{"compound": "In₃Rh₂", "space_group": "P3̄m1", "system": "P = 16 GPa", "method": "PET-OMat-S (machine-learned potential)", "remark": "without LO-TO splitting", "highest Γ-point phonon frequency [1/cm]": 240}
{"compound": "In₂AuPd₂", "space_group": "P3m1", "method": "PET-OMat-S (machine-learned potential)", "remark": "without LO-TO splitting", "highest Γ-point phonon frequency [1/cm]": 189}
{"compound": "Ni₄PdPt", "space_group": "F4̄3m", "method": "HSE06", "remark": "doubtful: the run may have ended in a false, metastable or unconverged electronic or spin state; without LO-TO splitting", "highest Γ-point phonon frequency [1/cm]": 414}
{"compound": "Al₃PtNb₂", "space_group": "Cmmm", "system": "biaxial ε∥ = +2%, (001) plane", "method": "PBEsol", "remark": "without LO-TO splitting", "highest Γ-point phonon frequency [1/cm]": 341}
{"compound": "BaNaTeF", "space_group": "P4/nmm", "method": "r²SCAN", "remark": "without LO-TO splitting", "highest Γ-point phonon frequency [1/cm]": 263}
{"compound": "InAl₃S₄Se₂", "space_group": "Cm", "method": "r²SCAN", "remark": "without LO-TO splitting", "highest Γ-point phonon frequency [1/cm]": 483}
{"compound": "LiC2HO2", "space_group": "P-1", "system": "+3% uniaxial strain along [100]", "method": "r²SCAN", "remark": "without LO-TO splitting", "highest Γ-point phonon frequency [1/cm]": 3179}
{"compound": "CuPdTa", "space_group": "P6̄m2", "method": "HSE06", "remark": "without LO-TO splitting", "highest Γ-point phonon frequency [1/cm]": 248}
{"compound": "AlLa2Y", "space_group": "P4/mmm", "method": "PBEsol", "remark": "without LO-TO splitting", "highest Γ-point phonon frequency [1/cm]": 184}
{"compound": "YMg₂", "space_group": "I4/mmm", "method": "PBEsol", "remark": "without LO-TO splitting", "highest Γ-point phonon frequency [1/cm]": 228}
{"compound": "L12 Ni₃Mn", "system": "+2% [001] uniaxial strain, lateral dimensions fixed", "method": "PET-OMat-S (machine-learned potential)", "remark": "without LO-TO splitting", "highest Γ-point phonon frequency [1/cm]": 277}
{"compound": "Al₂GaN₃", "space_group": "I4̄m2", "system": "P = 6 GPa", "method": "r²SCAN", "remark": "without LO-TO splitting", "highest Γ-point phonon frequency [1/cm]": 814}
{"compound": "B2NP", "space_group": "P-4m2", "system": "at 4 GPa", "method": "r²SCAN", "remark": "without LO-TO splitting", "highest Γ-point phonon frequency [1/cm]": 935}
{"compound": "silver carbonate", "space_group": "P2₁/m", "system": "P = 2.5 GPa", "method": "PBEsol", "remark": "without LO-TO splitting", "highest Γ-point phonon frequency [1/cm]": 1510}
{"compound": "PtLi₂Rb₂O₄", "space_group": "C2/m", "system": "keeping the K₂Li₂PtO₄ lattice", "method": "r²SCAN", "remark": "without LO-TO splitting", "highest Γ-point phonon frequency [1/cm]": 745}
{"compound": "PbTi₂", "space_group": "Cmcm", "method": "MACE-MPA-0 (machine-learned potential)", "remark": "without LO-TO splitting", "highest Γ-point phonon frequency [1/cm]": 197}
{"compound": "Cu2SiO4", "space_group": "I-42d", "system": "+1.6% biaxial strain in the (001) plane, other dimensions held", "method": "PET-OMat-S (machine-learned potential)", "remark": "without LO-TO splitting", "highest Γ-point phonon frequency [1/cm]": 832}
{"compound": "tin disulfide", "space_group": "Fd3̄m", "measured": "SnS2 (P-3m1): highest zone-centre phonon = 339 cm⁻¹ (single crystal, room-temperature far-infrared reflectivity)", "method": "LDA", "remark": "without LO-TO splitting", "highest Γ-point phonon frequency [1/cm]": 319}
{"compound": "CoNb₄", "space_group": "I4/m", "method": "r²SCAN", "remark": "without LO-TO splitting", "highest Γ-point phonon frequency [1/cm]": 257}
{"compound": "Ga₂Al₃PAs₄", "space_group": "Imm2", "method": "HSE12", "remark": "without LO-TO splitting", "highest Γ-point phonon frequency [1/cm]": 434}
{"compound": "NaTlS", "space_group": "P4/nmm", "system": "on the lattice of AgTlS", "method": "rev-vdW-DF2", "remark": "without LO-TO splitting", "highest Γ-point phonon frequency [1/cm]": 259}
{"compound": "AlHg₂AgSe₃S", "space_group": "Cm", "method": "PET-OMat-S+D3(BJ) (machine-learned potential)", "remark": "without LO-TO splitting", "highest Γ-point phonon frequency [1/cm]": 408}
{"compound": "Zn5S2Se2Te", "space_group": "R3m", "method": "PET-MAD-S 1.6 (machine-learned potential)", "remark": "without LO-TO splitting", "highest Γ-point phonon frequency [1/cm]": 328}
{"compound": "ZrSn2Se6", "space_group": "C2/m", "system": "on the lattice of ZrSn2S6", "method": "r²SCAN+D3(BJ)", "remark": "without LO-TO splitting", "highest Γ-point phonon frequency [1/cm]": 277}
{"compound": "TaZr₃C", "space_group": "Pm3̄m", "system": "keeping the Ti₃TaC lattice", "method": "PBEsol", "remark": "without LO-TO splitting", "highest Γ-point phonon frequency [1/cm]": 734}
{"compound": "NiIrCa₂", "space_group": "R3m", "method": "r²SCAN+D3(BJ)", "remark": "without LO-TO splitting", "highest Γ-point phonon frequency [1/cm]": 248}
{"compound": "CrCdF₆", "space_group": "R3̄", "method": "r²SCAN", "remark": "without LO-TO splitting", "highest Γ-point phonon frequency [1/cm]": 631}
{"compound": "Pb₄SrSe₂S₃", "space_group": "Immm", "method": "PBEsol", "remark": "without LO-TO splitting", "highest Γ-point phonon frequency [1/cm]": 221}
{"compound": "Sn₄PtIr", "space_group": "P4/mmm", "system": "biaxial ε∥ = -1.6%, (001) plane", "method": "SG4", "remark": "without LO-TO splitting", "highest Γ-point phonon frequency [1/cm]": 188}
{"compound": "SbS₂", "space_group": "C2/m", "system": "biaxial ε∥ = -1%, (001) plane", "method": "rVV10", "remark": "without LO-TO splitting", "highest Γ-point phonon frequency [1/cm]": 443}
{"compound": "AgTi4", "space_group": "I4/mmm", "system": "+3% shear strain between [100] and [001]", "method": "HSE06", "remark": "without LO-TO splitting", "highest Γ-point phonon frequency [1/cm]": 273}
{"compound": "V4NiPd", "space_group": "Cmmm", "system": "+1.5% biaxial strain in the (001) plane", "method": "PBEsol", "remark": "without LO-TO splitting", "highest Γ-point phonon frequency [1/cm]": 296}